First-principles data

| Compound | Symmetry | Case | observed | Theory | Atomic volume [Å3/atom] |
|---|---|---|---|---|---|
| α-PbO$_{2}$ | - | at 6 GPa | PbO2 (Pbcn) at ambient pressure: volume 13.49 Å³/atom (diffraction) | PET-OMat-S (machine-learned potential) | 13.6 |
| NbW$_{3}$S$_{2}$Se$_{6}$ | No. 187 | - | - | rev-vdW-DF2 | 20.2 |
| RhNiCu2Al4 | Immm | - | - | DFT-PBEsol | 12.7 |
| V$_{7}$Ni | No. 139 | - | - | DFT (r2SCAN) | 12.8 |